Computed values

Formula; Space group; Theory; Result; measured
Ga2Te2Se; No. 9; hybrid DFT (HSE06); computed min. direct gap 1.94 eV; Ga2Te2Se (defect zincblende with ordered vacancy planes, F-43m): band gap 1.22 eV (optical transmission and reflectance)
In2Sn3S7; No. 11; r2SCAN+rVV10; computed min. direct gap 0.70 eV; -
MgIn2GeN4; No. 121; hybrid DFT (HSE06); "computed min. direct gap 1.99 eV; computed band-gap energy (incl. SOC) 1.98 eV; density ρ 5.88 g cm⁻³; ΔE vs. competing phases 79 meV per atom"; -
CuZn2AlTe4; No. 121; hybrid DFT (HSE06); computed min. direct gap 2.26 eV; -
CuHg2GaS4; No. 82; r2SCAN+rVV10; computed min. direct gap 0.19 eV; -
CsLa2AgS4; No. 63; hybrid DFT (HSE06); computed min. direct gap 2.38 eV; -
Ag2InGaS4; No. 82; r2SCANh; "computed min. direct gap 1.84 eV; computed band-gap energy (incl. SOC) 1.83 eV; density ρ 4.77 g cm⁻³; ΔE vs. competing phases 0 meV per atom"; -
Zn3BeS4; No. 121; hybrid DFT (HSE06); computed min. direct gap 4.01 eV; -
Li2PbGeS4; No. 121; hybrid DFT (HSE06); computed min. direct gap 3.10 eV; -
CaMgS2; No. 166; hybrid DFT (HSE06); computed min. direct gap 4.69 eV; -
Mg6SiO8; No. 225; r2SCANh; "computed min. direct gap 6.84 eV; density ρ 3.53 g cm⁻³; ΔE vs. competing phases 44 meV per atom"; -
alpha-quartz-type GaAsO4; No. 152; r2SCANh; "computed min. direct gap 5.27 eV; computed band-gap energy (incl. SOC) 5.19 eV; density ρ 4.21 g cm⁻³; ΔE vs. competing phases -63 meV per atom"; density 4.2 g/cm³ (hexagonal)
Mg3Fe3(PO4)4; P1; r2SCANh; "computed min. direct gap 2.83 eV; density ρ 3.21 g cm⁻³; ΔE vs. competing phases 5 meV per atom"; -
KInTe2; No. 140; hybrid DFT (HSE06); "computed min. direct gap 2.07 eV; computed band-gap energy (incl. SOC) 1.64 eV; density ρ 4.79 g cm⁻³; ΔE vs. competing phases -64 meV per atom"; -
CuAu-I-type Ga2SbAs; -; HSEsol; "computed min. direct gap 0.64 eV; computed band-gap energy (incl. SOC) 0.43 eV; density ρ 5.56 g cm⁻³; ΔE vs. competing phases 35 meV per atom"; GaAs0.5Sb0.5 (alloy, F-43m): band gap 0.81 eV
CaGe(PO4)2; No. 15; PBE0; "computed min. direct gap 7.48 eV; density ρ 3.59 g cm⁻³; ΔE vs. competing phases -3 meV per atom"; -